Simulation summary

| Crystal | Space group | System | Theory | Result | expt. |
|---|---|---|---|---|---|
| Th2SbN2 | I4/mmm | -3% biaxial strain in the (001) plane | r2SCAN+SOC | volume 22 Å³ per atom | unstrained Th2SbN2 (I4/mmm): volume = 22.25 Å³/atom (diffraction) |
| TiSi3C4 | R3m | - | DFT (PBEsol) | hole mass (harmonic mean over directions) 0.733 m_e; shear modulus (Hill average) 86.21 GPa; Young's modulus (Hill average) 226.8 GPa; elastic constant C11 413.0 GPa; elastic constant C12 113.4 GPa | - |
| ordered Sb2Se1.5S1.5 | - | two-dimensional (2D) nanosheet | DFT (PBEsol) | mean distance to the nearest neighbour 2.520 Å; height between the outermost atoms 2.941 Å; lattice constant a 4.104 Å; lattice constant b 12.58 Å; mean distance from the Sb site to its 3 nearest neighbours 2.578 Å | - |
| Li2CuW2O8 | P-1 | under uniaxial strain of +3% in the [100] direction | DFT (PBE) | longest distance from Li to its first shell of neighbours 2.150 Å; mean transverse strain -0.465 % | - |
| HfZrTi2O8 | Pmm2 | +1.2% uniaxial strain along [001] | DFT (PBEsol) | energy relative to the unstrained cell 0.717 meV/atom; uniaxial stress, positive in tension 1.531 GPa | - |
| TiMo3Se3Te5 | P3m1 | -3% biaxial strain in the (0001) plane | rev-vdW-DF2 | volume 23 Å³ per atom | - |
| ordered Hf0.5Zr0.25Ti0.25S2 | P-42m | - | hybrid DFT (HSE06) | calculated band gap 1.5 eV | - |
| Sb2InP3 | P-6m2 | at the lattice parameters of Sb2GaP3 | TPSS | calculated band gap 0.0 eV | - |